First-principles data

compound	space group	theory	result	expt.
α-silver gallium oxide	-	HSE06	heat of formation -1.3 eV per atom	-
LaPS	Pnma, orthorhombic	r2SCAN+rVV10	average surface energy γ_avg of the Wulff particle 0.84 J/m²; dominant facet family's share of the equilibrium crystal shape (ECS) area 35 %; equilibrium crystal shape (ECS) flatness 1.06; elongation of the Wulff shape 1.4; sphericity of the equilibrium crystal shape 0.88; formation energy ΔEf for a 5 nm crystallite -1.760 eV per atom	-
Ni4B3	Pnma	GGA-PBEsol	V/N 8 A^3/atom	volume = 8.36 Å³/atom (diffraction)
Mg32Nb15AsO72	P3	r²SCAN	heat of formation -3.0 eV per atom	-
Al15Sn8NbO32	P1, triclinic	r²SCAN	largest local moment 0.73 μB; saturation magnetic polarisation Js 0.03 T	-
In3(PO4)2	I-43d, cubic	HSE06	V/N 14 A^3/atom	volume = 13.34 Å³/atom (293 K, diffraction)
galena (PbS)	Fm-3m	r²SCAN	D_calc 7.45 g/cm3; energy relative to competing phases -367 meV atom⁻¹; cohesive energy Ec 3.55 eV per atom	density = 7.6 g/cm³ (cubic, 298 K), cohesive energy = 574.2 kJ/mol (298.15 K, atomisation enthalpy at 298 K)
Ag2CdSiTe4	I-42m, tetragonal	HSE06+D3	V/N 30 A^3/atom	-